Computed values

tetragonal intermetallic Ti5CoZn4 in No. 123 by r2SCAN meta-GGA => mean density of states in a window of roughly ±0.2 eV centred on EF 0.631 states/eV per atom, Voigt–Reuss–Hill shear modulus 29.85 GPa, modulus of elasticity (Hill average) 83.45 GPa, elastic constant C11 171.0 GPa, elastic constant C12 121.9 GPa, elastic constant C13 121.4 GPa
tetragonal intermetallic Ru2CoNiAl4 in No. 123, P4/mmm ordered phase, 33% dissimilar pairs by vdW-DF2 => mean density of states in a window of roughly ±0.4 eV centred on EF 0.586 states/eV per atom, ΔE relative to the P4/mmm ordered structure (100% unlike pairs) 29.79 meV/atom
monoclinic CaOF in No. 12, biaxial ε∥ = +2.4%, (001) plane by HSE06 hybrid DFT => atomic volume 14 Å³/atom
orthorhombic yttrium scandium indium nitride (YSc3InN5) in No. 44 by BEEF-vdW => average electron effective mass 0.33 m₀
WC in P63/mmc by DFT (PBEsol) => reflectance (589 nm) 57.17 %, real refractive index (589 nm) 3.990, k (589 nm) 3.516, real refractive index (193 nm) 1.972, k (193 nm) 2.089
PbZrO3 in Pbam, +3% biaxial strain in the (001) plane, other dimensions held by r2SCAN+rVV10 => calculated bandgap energy 3.1 eV
Mg4Co8Al3Si in Pm-3m by HSE06 hybrid DFT (remark: doubtful: it includes the strain energy of another functional's geometry) => ΔHf -0.1 eV/atom
rhombohedral ordered Sn0.5Si0.125Ge0.375 in No. 160, ε_[0001] = +1.5%, uniaxial by LAK => atomic volume 31 Å³/atom
triclinic tetrathiafulvalene (C6H4S4), P = 1 GPa by r2SCAN+rVV10 => hole effective mass mh* harmonically averaged over directions 2.022 m₀
L10-ordered MnGa by PET-OMat-S (machine-learned potential) (remark: not the ground state; doubtful: it relaxed to a cell whose proportions differ from the given one's by over 8%) => atomic volume 13 Å³/atom
Cr3Si-type Mo3Si by DFT-LDA (remark: doubtful) => mean density of states in a window of roughly ±0.2 eV centred on EF 0.497 states/eV per atom
monoclinic magnesium manganese oxide (MgMnO2) in No. 11 by mBJ => calculated minimum vertical band gap 3.206 eV
orthorhombic barium strontium titanium oxide (BaSrTi2O6) in No. 25 by GW (G₀W₀@PBE) => calculated bandgap energy 3.9 eV; vs experimental value: Ba0.5Sr0.5TiO3 (alloy, Pm-3m): optical gap = 3.2 eV (film, spin-coated at 8000 rpm on Si(100), annealed 850 C, reflectance Tauc plot)
orthorhombic calcium ruthenium oxide (Ca2RuO4) in No. 64, P = 12 GPa by r2SCAN meta-GGA => atomic volume 12 Å³/atom; vs experimental value: Ca2RuO4 (Pbca) at ambient pressure: volume = 12.69 Å³/atom (diffraction)
monoclinic intermetallic Fe2Pt2PdNi2 in No. 12, uniaxial [001] strain of +1%, laterally clamped by PBEsol+DMFT => largest paramagnetic-state d-shell local moment at long times 2.600 Bohr magnetons, instantaneous d-shell moment (maximum over sites) 2.822 Bohr magnetons
rhombohedral Ge7Si4C3 in No. 160, biaxial ε∥ = +0.8%, (0001) plane by vdW-DF-cx => mean density of states in a window of roughly ±0.4 eV centred on EF 0.084 states/eV per atom
orthorhombic intermetallic TiNbAl6 in No. 67, P = 2 GPa by r2SCAN meta-GGA => lattice parameter a 5.382 angstrom, unit-cell parameter b 8.528 angstrom, unit-cell parameter c 10.76 angstrom, mass density 4.069 g/cm3, mean distance to the closest neighbouring atom 2.681 angstrom, minimum first-shell distance around Al 2.667 angstrom
monoclinic C14H8S2 in No. 14 by PBEsol+D3(BJ) => calculated minimum vertical band gap 2.586 eV; vs experimental value: optical gap = 3.25 eV (powder, absorption edge in diffuse reflectance)
tetragonal beryllium lead nitride (BePbN2) in No. 122 by MS0 => calculated bandgap energy 0.6 eV
trigonal chromium vanadium titanium nitride (CrVTiN3) in No. 156 by DFT (PBEsol) (remark: not the ground state) => magnetization M 0.4 μ_B/atom
orthorhombic intermetallic Pt3Au7 in No. 38 by DFT (PBEsol) => lattice parameter a 4.081 angstrom, unit-cell parameter b 4.025 angstrom, unit-cell parameter c 19.91 angstrom, mass density 19.94 g/cm3, mean distance to the closest neighbouring atom 2.816 angstrom
orthorhombic Pb3HgSe2Te2 in No. 38 by GAM => onset of the high-absorption region (α ≥ 10/μm) 1.321 eV, reflectance (589 nm) 53.51 %, real refractive index (589 nm) 4.923, k (589 nm) 2.697, real refractive index (193 nm) 1.163, k (193 nm) 1.647
rhombohedral intermetallic IrCu6 in No. 166, ε_[0001] = +1%, uniaxial by mBEEF => calculated bandgap energy 0.0 eV
orthorhombic lanthanum niobium oxide (La3NbO7) in No. 63 by r2SCAN meta-GGA => hole effective mass mh* harmonically averaged over directions 2.122 m₀